Calculated properties

Crystal; Space group; System; measured; Method; Remark; Result
half-Heusler HoNiBi; -; -; -; GGA-PBE; -; cell volume per atom 22.5 Å^3/atom
Ca3PN; Pnma; -; -; DD-RSH-CAM; -; calculated bandgap 2.41 eV
barium strontium ruthenium oxide BaSrRu2O6; No. 123; -; -; r2SCAN meta-GGA; -; magnetic moment 0.42 μB per atom
MnVO(PO4); No. 15; -; -; r²SCAN+U; -; "maximum local magnetic moment 4.21 μ_B; μ_0M_s 0.00 T; magnetic energy difference ΔE = E_other − EFM (lowest-energy other order) -50 meV per magnetic atom"
LiNdGeO4; No. 60; -; volume = 11.72 Å³/atom (diffraction); HSE06 hybrid DFT; -; cell volume per atom 11.7 Å^3/atom
magnesium manganese oxide Mg2MnO3; No. 139; double counting: following, kelvin: 600; -; PBEsol+DMFT at 600 K, paramagnetic; -; "paramagnetic bandgap Eg calculated with DMFT 3.5 eV; maximum persistent local magnetic moment along one axis in the paramagnetic state (DMFT) 4.8 μ_B; largest equal-time local moment along one axis in DMFT 4.84 μ_B"
strontium yttrium oxide SrY2O4; No. 63; -; SrY2O4 (Pnma): volume = 14.58 Å³/atom (diffraction); r2SCAN meta-GGA; -; cell volume per atom 14.9 Å^3/atom
SiH2S; P21/c; -; -; r²SCAN+D4; -; E_form -0.28 eV atom⁻¹
tin ruthenium sulfide SnRuS; No. 31; -; -; r2SCAN meta-GGA; -; bulk modulus 134 GPa
cesium silver copper fluoride CsAgCuF6; No. 15; -; -; r2SCAN meta-GGA; -; cell volume per atom 16.4 Å^3/atom
magnesium arsenide MgAs4; No. 92; -; formation enthalpy = -126 kJ/mol (298 K); r2SCAN meta-GGA; -; E_form -0.30 eV atom⁻¹
copper oxide Cu7O8; No. 2; -; -; r²SCAN+rVV10; -; E_form -0.72 eV atom⁻¹
manganese chromium oxide MnCr2O6; No. 136; -; -; r2SCAN meta-GGA; -; "mass density 5.03 g cm⁻³; decomposition energy ΔEd (compound minus competing phases) 17 meV/atom; crystal binding energy relative to isolated atoms 5.14 eV atom⁻¹; DOS(EF) 0.13 per eV per atom"
lithium iron scandium sulfide Li6Fe3Sc5S14; No. 156; -; -; r2SCAN meta-GGA; the magnetic order is undecided; magnetic moment 0.15 μB per atom
Sr2Be2SbAs3; No. 44; -; -; GGA-PBE; -; cell volume per atom 22.4 Å^3/atom
AcRhPo; No. 216; -; -; r²SCAN+rVV10; -; E_form -0.96 eV atom⁻¹